Simulation summary

triclinic Gd2Si2O7, (001) surface | band alignment (HSE06, as a correction to r²SCAN) | barrier for electrons from InP by HSE06 2.85 eV | barrier for holes from InP by HSE06 2.21 eV | limiting barrier from InP by HSE06 at the most stable face 2.21 eV
CdNd [Pm-3m], (210) surface | r²SCAN | work function 3.23 eV
La5CaS8 [I-4] | r²SCAN+rVV10 | bulk modulus 76 GPa
RhAs2 [P2_1/c] | vdW-DF-cx | density 8.10 g/cm³ | energy above competing phases -71 meV/atom [expt.: density = 8.09 g/cm³ (CoSb2 type, pycnometry)]
SnTiO4 [Cmmm] | r²SCAN+U | formation energy -2.62 eV/atom
LuTe3 [Cmcm], (010) surface | optB86b-vdW | surface energy 0.21 J/m2
Nb3MnSe8 [P6_3/mmc] | r²SCAN+rVV10 | volume 21.8 Å³/atom
In4BiTe3 [I4/mmm], (105) surface | r²SCAN+rVV10 | work function 4.36 eV
L12 ZnPt3 [Pm-3m] | r²SCANh | magnetic moment 0.00 μB/atom
IrSnSe [P2_1/c] | HSE | theoretical least direct gap 1.37 eV | theoretical band gap with spin-orbit coupling 0.91 eV
Cu3Tm3Sb4 [I-43d] | HSE (remark: 4f levels left out) | theoretical least direct gap 0.74 eV | theoretical band gap with spin-orbit coupling 0.58 eV
LaNi4Sb3O12 [P1] | r²SCAN+U+rVV10 | shear modulus 69 GPa | Young's modulus 176 GPa
CaWO4 [I41/a] | r²SCAN | volume 13.0 Å³/atom [expt.: volume = 13.04 Å³/atom (298 K, diffraction)]
PdAl2 [Fm-3m], (211) surface | r²SCAN | surface energy 1.17 J/m2
CdS [P6_3mc], (11-21) surface | r²SCAN+rVV10 | surface energy 0.62 J/m2
Ti4CN2 [Cmcm] | r²SCAN | volume 10.6 Å³/atom
Sn3Ba4O10 [Cmce], (010) surface | r²SCAN | surface energy 0.70 J/m2
La2Si3O9 [P-1] | r²SCAN+U, at the ground state's structure | estimated depth of Ce³⁺'s 5d level below the conduction band 0.70 eV
Cd3Te2S [Cc], (010) surface | band alignment in G0W0 (on r²SCAN's bands) | ionisation energy by G0W0 6.44 eV | electron affinity by G0W0 at the most stable face 4.69 eV
Bi4Te3S3 [R3m] | HSE | theoretical least direct gap 0.66 eV | theoretical band gap with spin-orbit coupling 0.09 eV [expt.: Bi2Te1.5S1.5 (alloy, R-3m): band gap = 0.2 eV (ARPES at 10-80 K)]
AgSc3N [Pm-3m] | HSE | theoretical band gap 0.00 eV
La23CoAl72 [P-6m2] | r²SCAN (remark: the magnetic order is undecided) | largest atomic moment 2.07 μB | magnetisation 0.02 T | size of the spin polarisation at Fermi level 10 %
Y16Mo15O48S [P1] | r²SCAN+U | shear modulus 67 GPa | Young's modulus 178 GPa
HfTiSb [Pnma] | r²SCAN | formation energy -0.59 eV/atom
TiCrLiO4 [Imma] | r²SCAN | bulk modulus 140 GPa
Zn3CdTe4 [I-42m] | the study of doping limits (r²SCAN, against HSE06's band edges) | p-type doping limit above the valence-band top -0.46 eV | n-type doping limit below the conduction-band bottom 0.139 eV
stannite ZnCu2SiTe4 [I-42m] | r²SCAN+rVV10 | elongation of the equilibrium shape 1 | flatness of the equilibrium shape 1.07 | share of the equilibrium shape on its main form of face 41 % | mean surface energy of the equilibrium shape 0.55 J/m² | formation energy of a 5 nm particle -0.093 eV per atom | sphericity of the equilibrium shape 0.95
Ag7La8LiO16 [P-1], (210) surface | r²SCAN | surface energy 0.57 J/m2
CaB4 [P4/mbm] | LDA | bulk modulus 157 GPa
IrBaAs2 [Cmcm], (111) surface | r²SCAN+rVV10 | surface energy 0.89 J/m2
MgBi2O5 [Pbca], N-on-O substitution (N_{O}) | the study of a defect (r²SCAN, against HSE06's band edges, with one trapped carrier's self-interaction removed) | defect's formation energy in mid-gap, under the growth that favours it 4.12 eV
Ta2Sr2O7 [Fd-3m] | HSE | theoretical band gap 3.08 eV [expt.: Ta2Sr2O7 (Cmcm): band gap = 4.6 eV (powder)]